rhombohedral Hf3Zr2N5 (hafnium zirconium nitride) (space group R-3m) / MACE-MPA-0 (machine-learned potential) / shear modulus (Hill average): 127.5 GPa / Young's modulus (Hill average): 330.0 GPa / elastic constant C11: 430.4 GPa / elastic constant C12: 175.6 GPa / elastic constant C13: 197.1 GPa / elastic constant C33: 405.0 GPa
Co4Sb3AsS4 (space group R3) / PET-OMat-S+D3(BJ) (machine-learned potential) / shear modulus (Hill average): 86.94 GPa / Young's modulus (Hill average): 215.1 GPa / highest zone-centre vibration of the computed cell: 371.9 cm⁻¹ / energy of mixing from CoSbS and CoAsS in the P213 structure: 17.90 meV/atom / Poisson's ratio (Hill average): 0.237 / longitudinal speed of sound in a polycrystal: 5.929 km/s
trigonal Sn2Ge3Si3 (space group P3m1) / SevenNet-0 (machine-learned potential) / shear modulus (Hill average): 8.83 GPa / Young's modulus (Hill average): 25.07 GPa / elastic constant C11: 69.50 GPa / elastic constant C12: 39.70 GPa / elastic constant C13: 39.46 GPa / elastic constant C33: 88.37 GPa
orthorhombic Al2PSb (space group Pmm2) / PBEsol / shear modulus (Hill average): 35.75 GPa / Young's modulus (Hill average): 90.95 GPa / Poisson's ratio (Hill average): 0.272 / Vickers hardness (empirical estimate): 5.398 GPa / longitudinal speed of sound in a polycrystal: 5.709 km/s / transverse speed of sound in a polycrystal: 3.195 km/s
rock-salt strontium telluride (space group Fm-3m) / PBE / shear modulus (Hill average): 22.70 GPa / Young's modulus (Hill average): 56.02 GPa / elastic constant C11: 81.56 GPa / elastic constant C12: 11.80 GPa / elastic constant C44: 16.92 GPa / Poisson's ratio (Hill average): 0.234
cubic K3NaH4 (potassium sodium hydride) (space group Pm-3m) / PBEsol+D3 / shear modulus (Hill average): 12.05 GPa / Young's modulus (Hill average): 28.77 GPa / Poisson's ratio (Hill average): 0.194 / longitudinal speed of sound in a polycrystal: 4.580 km/s / transverse speed of sound in a polycrystal: 2.823 km/s / elastic Debye temperature: 342.7 K
In3AlGa2N6 (space group C2/m) / PBE / shear modulus (Hill average): 96.12 GPa / Young's modulus (Hill average): 245.8 GPa / highest zone-centre vibration of the computed cell: 557.6 cm⁻¹ / energy of mixing from InAlN2 and InGaN2 in the R-3m structure: 3.996 meV/atom
orthorhombic BaSrTiSnO6 (space group Pmmm) / MACE-MPA-0 (machine-learned potential) / shear modulus (Hill average): 88.22 GPa / Young's modulus (Hill average): 220.9 GPa / highest zone-centre vibration of the computed cell: 705.5 cm⁻¹ / Poisson's ratio (Hill average): 0.252 / longitudinal speed of sound in a polycrystal: 6.642 km/s / transverse speed of sound in a polycrystal: 3.824 km/s
tetragonal Sn2GeSi (space group P-4m2) / PET-MAD-S 1.6 (machine-learned potential) / shear modulus (Hill average): 24.39 GPa / Young's modulus (Hill average): 63.60 GPa / elastic constant C11: 91.39 GPa / elastic constant C12: 28.12 GPa / elastic constant C13: 43.13 GPa / elastic constant C33: 74.97 GPa
Hf2Nb3WN6 (space group P3m1) / PET-MAD-S 1.6 (machine-learned potential) / shear modulus (Hill average): 170.4 GPa / Young's modulus (Hill average): 420.0 GPa / elastic constant C11: 495.3 GPa / elastic constant C12: 184.5 GPa / elastic constant C13: 108.0 GPa / elastic constant C33: 559.3 GPa
orthorhombic W2MoSi6 (tungsten molybdenum silicide) (space group Fmmm) / SevenNet-0 (machine-learned potential) / shear modulus (Hill average): 62.43 GPa / Young's modulus (Hill average): 170.8 GPa
W2GeSi3 (space group Aem2) / MACE-MPA-0 (machine-learned potential) / shear modulus (Hill average): 178.8 GPa / Young's modulus (Hill average): 439.7 GPa / Poisson's ratio (Hill average): 0.230
orthorhombic Fe-W-Co-Ni compound FeWCoNi (space group Cmme) / MACE-MPA-0 (machine-learned potential) / shear modulus (Hill average): 134.7 GPa / Young's modulus (Hill average): 341.5 GPa / highest zone-centre vibration of the computed cell: 275.1 cm⁻¹ / energy of mixing from W2CoNi and Fe2CoNi in the Pmmm structure: -45.80 meV/atom
orthorhombic SiGe (space group Pmma) / LDA / shear modulus (Hill average): 61.54 GPa / Young's modulus (Hill average): 148.8 GPa
monoclinic Sn3SiO8 (space group C2/m) / SevenNet-l3i5+D3(BJ) (machine-learned potential) / shear modulus (Hill average): 102.9 GPa / Young's modulus (Hill average): 262.8 GPa
triclinic AlInGa6P4As4 (space group P1) / GFN1-xTB (tight binding) / shear modulus (Hill average): 32.22 GPa / Young's modulus (Hill average): 83.06 GPa / highest zone-centre vibration of the computed cell: 366.6 cm⁻¹ / energy of mixing from InGa3P2As2 and AlGa3P2As2 in the Cm structure: -16.49 meV/atom
orthorhombic BaCa2F6 (barium calcium fluoride) (space group Immm) / PBE / shear modulus (Hill average): 26.71 GPa / Young's modulus (Hill average): 70.76 GPa / Poisson's ratio (Hill average): 0.325 / longitudinal speed of sound in a polycrystal: 5.199 km/s / transverse speed of sound in a polycrystal: 2.650 km/s
MgHgO2 (space group C2) / MACE-MPA-0 (machine-learned potential) / shear modulus (Hill average): 25.33 GPa / Young's modulus (Hill average): 69.84 GPa / elastic constant C11: 144.9 GPa / elastic constant C12: 49.13 GPa / elastic constant C13: 89.09 GPa / elastic constant C33: 123.1 GPa
Ni6As2P (space group P-6) / MACE-MPA-0 (machine-learned potential) / shear modulus (Hill average): 23.11 GPa / Young's modulus (Hill average): 66.11 GPa / highest zone-centre vibration of the computed cell: 353.8 cm⁻¹ / energy of mixing from Ni2P and Ni2As in the P-62m structure: -2.057 meV/atom / Poisson's ratio (Hill average): 0.430 / longitudinal speed of sound in a polycrystal: 4.845 km/s
NaCl (sodium chloride) / PBEsol+D3(BJ) / shear modulus (Hill average): 17.89 GPa / Young's modulus (Hill average): 44.86 GPa / elastic constant C11: 71.14 GPa / elastic constant C12: 9.97 GPa / elastic constant C44: 12.30 GPa / Poisson's ratio (Hill average): 0.254; vs expt.: shear modulus = 14.7 GPa (polycrystal, 98% dense), Young's modulus = 39.96 GPa, C11 = 49.4 GPa (single crystal, 298 K, adiabatic), C12 = 12.4 GPa (single crystal, 298 K, adiabatic), C44 = 12.7 GPa (rock-salt, single crystal, bending and twisting rods), Poisson's ratio = 0.254 (rock salt, 300 K, Hill average of measured single-crystal constants, ultrasonic pulse)
orthorhombic SnGeSi4 (space group Imm2) / PBEsol / shear modulus (Hill average): 49.60 GPa / Young's modulus (Hill average): 122.7 GPa
Hf2Ta3 (space group C2/m) / PET-OMAD-S (machine-learned potential) / shear modulus (Hill average): 27.76 GPa / Young's modulus (Hill average): 77.74 GPa / Poisson's ratio (Hill average): 0.400 / longitudinal speed of sound in a polycrystal: 3.261 km/s / transverse speed of sound in a polycrystal: 1.329 km/s / elastic Debye temperature: 167.8 K; vs expt.: Hf2Ta3 (alloy, Im-3m): Debye temperature = 170.9 K (calorimetric, T^3 term of low-temperature heat capacity)
rhombohedral BiSbSe3 (space group R3m) / PET-OMat-S+D3(BJ) (machine-learned potential) / shear modulus (Hill average): 19.34 GPa / Young's modulus (Hill average): 49.83 GPa / elastic constant C11: 76.98 GPa / elastic constant C12: 24.88 GPa / elastic constant C13: 26.60 GPa / elastic constant C33: 49.66 GPa
LiNbO3-type lithium tantalate / CHGNet 0.3.0 (machine-learned potential) / shear modulus (Hill average): 64.30 GPa / Young's modulus (Hill average): 160.5 GPa / elastic constant C11: 180.3 GPa / elastic constant C12: 46.69 GPa / elastic constant C13: 75.19 GPa / elastic constant C33: 211.5 GPa; vs expt.: shear modulus = 92.02 GPa (trigonal, 298 K, Hill average of single-crystal elastic constants), Young's modulus = 200 GPa (approximate value), C11 = 237.8 GPa (trigonal, single crystal, 293 K, ultrasonic), C12 = 47 GPa (single crystal, 298 K, constant field), C13 = 80 GPa (single crystal, 298 K, constant field), C33 = 278.1 GPa (single crystal, 298 K, constant electric field)
monoclinic Mg2ZnCd3O6 (magnesium zinc cadmium oxide) (space group Cm) / SevenNet-l3i5 (machine-learned potential) / shear modulus (Hill average): 27.96 GPa / Young's modulus (Hill average): 76.96 GPa / highest zone-centre vibration of the computed cell: 557.9 cm⁻¹ / energy of mixing from MgZn2O3 and MgCd2O3 in the P3m1 structure: 9.512 meV/atom / Poisson's ratio (Hill average): 0.376 / longitudinal speed of sound in a polycrystal: 5.220 km/s
WMo2Se6 (space group Cm) / PET-OMat-S+D3(BJ) (machine-learned potential) / shear modulus (Hill average): 35.24 GPa / Young's modulus (Hill average): 87.13 GPa / Poisson's ratio (Hill average): 0.236
monoclinic In6Se3Te2S (space group Cm) / PBE+D3(BJ) / shear modulus (Hill average): 13.82 GPa / Young's modulus (Hill average): 35.09 GPa / highest zone-centre vibration of the computed cell: 273.0 cm⁻¹ / energy of mixing from In2SeS and In2SeTe in the R3m structure: -3.649 meV/atom
tetragonal NaLi2TlTe3 (sodium lithium thallium telluride) (space group P4/mmm) / PBE / shear modulus (Hill average): 8.26 GPa / Young's modulus (Hill average): 22.29 GPa / highest zone-centre vibration of the computed cell: 194.7 cm⁻¹
monoclinic Cu-Al compound CuAl5 (space group P2/m) / PET-MAD-S 1.6 (machine-learned potential) / shear modulus (Hill average): 44.74 GPa / Young's modulus (Hill average): 115.9 GPa
CrReO4 (space group P-43m) / r²SCAN / shear modulus (Hill average): 15.04 GPa / Young's modulus (Hill average): 42.68 GPa / elastic constant C11: 103.6 GPa / elastic constant C12: 79.87 GPa / elastic constant C44: 17.60 GPa / Poisson's ratio (Hill average): 0.419
zinc-blende cadmium selenide (space group F-43m) / revPBE+D3(BJ) / shear modulus (Hill average): 12.81 GPa / Young's modulus (Hill average): 35.51 GPa / elastic constant C11: 60.85 GPa / elastic constant C12: 47.62 GPa / elastic constant C44: 19.90 GPa / Poisson's ratio (Hill average): 0.386; vs expt.: CdSe (F-43m): Young's modulus = 53 GPa (film, on GaSb (211)B substrate, nanoindentation); CdSe (P63mc): shear modulus = 15.3 GPa, Poisson's ratio = 0.37
Sn2HfGeN4 (space group Cm) / PBEsol / shear modulus (Hill average): 49.91 GPa / Young's modulus (Hill average): 127.4 GPa / Poisson's ratio (Hill average): 0.277